Computed values

Q: What does SevenNet-0 (machine-learned potential) give for CoW2Mo in Ama2, #40?
A: The transverse sound velocity v_t of the polycrystalline aggregate is 2.351 km s⁻¹ and the θ_D from elastic constants is 322.1 K.

Q: What does DFT-PBEsol give for Sr2HfZrO6 in I4/m?
A: The frequency of the highest optical mode at Γ in the computed cell is 807.4 1/cm.

Task: estimate the vdW-DF3-opt1 result for Pd2Mo in Cmcm, #63.
Answer: density of states within about 0.2 eV of the Fermi energy 0.568 states/eV per atom

Task: estimate the rVV10 result for TiMoS2Te2 in P3m1 (+3% shear strain between [11-20] and [0001]).
Answer: density of states within about 0.2 eV of the Fermi energy 0.394 states/eV per atom, E_strain 0.482 meV atom⁻¹ and τ 0.196 GPa

Task: estimate the PET-OMat-S (machine-learned potential) result for Sc2OSeF2 in R-3m, #166.
Answer: atomic volume 14 Å³/atom

Q: What does PET-OMAD-S (machine-learned potential) give for Ba3Hf2SnO9 in P-3m1?
A: The G_VRH is 96.55 GPa, the VRH-averaged elastic modulus E is 240.6 GPa, the second-order elastic constant C11 is 283.9 GPa, the second-order elastic constant C12 is 92.22 GPa, the second-order elastic constant C13 is 97.61 GPa and the second-order elastic constant C33 is 278.2 GPa.

Task: estimate the DFT-PBEsol result for Cs3KS2 in P-4m2.
Answer: second-order elastic constant C33 28.91 GPa, second-order elastic constant C44 4.01 GPa, frequency of the highest optical mode at Γ in the computed cell 176.8 1/cm, ν_VRH 0.340, isotropic aggregate V_P 2.667 km s⁻¹ and transverse sound velocity v_t of the polycrystalline aggregate 1.312 km s⁻¹

Task: estimate the DFT (r2SCAN) result for Bi2Mg2Ca in P-3m1, #164 ((0001)-plane biaxial strain: -0.75%) (remark: without LO-TO splitting).
Answer: top zone-centre optical mode 242 1/cm

Q: What does DFT (r2SCAN) give for Pb4SSe2Te in R3m, #160 (remark: doubtful)?
A: The effective mass of electrons is 0.16 m_e.

Q: What does DFT (LDA) give for FeNi5 in P4/mmm?
A: The density of states within about 0.2 eV of the Fermi energy is 1.372 states/eV per atom, the near-E_F spin polarization is -71.86 % and the highest spin magnetic moment among all atomic sites is 2.576 μB.

Q: What does r2SCAN+rVV10 give for In2Ni4Ti4SbP in I-4, #82?
A: The effective mass of electrons is 0.58 m_e.

Q: What does HSEsol give for SnGaPt10 in P-1, #2?
A: The density of states within about 0.4 eV of the Fermi energy is 0.560 states/eV per atom and the energy of mixing ΔE_mix (reference states: Pt5Sn and Pt5Ga, both in space group C2/m) is 3.574 meV atom⁻¹.

Q: What does MACE-MPA-0 (machine-learned potential) give for MgPb2S3 in Immm?
A: The atomic volume is 24 Å³/atom.

Q: What does DFT (r2SCAN) give for ZrSc2N3 in Immm, #71 (ε = -1.5% along [010], all other strain components zero)?
A: The density of states within about 0.2 eV of the Fermi energy is 0.183 states/eV per atom, the E_strain is 4.099 meV atom⁻¹ and the uniaxial normal stress (compression negative) is -7.850 GPa.

Task: estimate the DFT-PBEsol result for AgBaAsSe3 in P21/m, #11 (remark: without LO-TO splitting).
Answer: top zone-centre optical mode 213 1/cm

Task: estimate the SOGGA result for NbSnAsO6 in P312, #149.
Answer: harmonic average of the effective mass of holes over crystal directions 1.370 m_e

Task: estimate the PET-OMAD-S (machine-learned potential) result for Hg2Mg2SSe3 in P3m1, #156 ((10-10)-plane biaxial strain: -2%).
Answer: E_strain 3.976 meV atom⁻¹ and mean in-plane normal stress in the tension-positive convention -1.216 GPa

Task: estimate the DFT (LDA) result for lonsdaleite germanium (+3% shear, axes [0001] and [11-20]).
Answer: E_strain 2.527 meV atom⁻¹ and τ 1.220 GPa

Task: estimate the MACE-MPA-0 (machine-learned potential) result for CuRhTi in C2/c, #15 ((010)-plane biaxial strain: +3%).
Answer: lowest optical phonon frequency at Γ (imaginary shown as negative) 58.19 1/cm

Q: What does vdW-DF2 give for Sn4PbMgSe6 in P2/m, #10?
A: The E_form is -0.6 eV atom⁻¹.

Q: What does WC give for ZrAg4Te3S in Cm, #8 (remark: doubtful: it includes the strain energy of another functional's geometry)?
A: The E_form is -0.3 eV atom⁻¹.

Task: estimate the PET-OMAD-S (machine-learned potential) result for rocksalt magnesium selenide in Fm-3m, #225 (-3% uniaxial strain parallel to [111]).
Answer: E_strain 5.764 meV atom⁻¹ and uniaxial normal stress (compression negative) -3.025 GPa

Q: What does hybrid DFT (HSE06) give for GaP in P63/mmc (at 2 GPa)?
A: The atomic volume is 17 Å³/atom.
Experiment gives GaP (F-43m) at ambient pressure a volume of 20.24 Å³/atom (diffraction).

Q: What does B3PW91 give for SnSi5 in P3m1 (+3% biaxial strain in the (0001) plane, other dimensions held)?
A: The calculated E_g (direct) is 1.269 eV.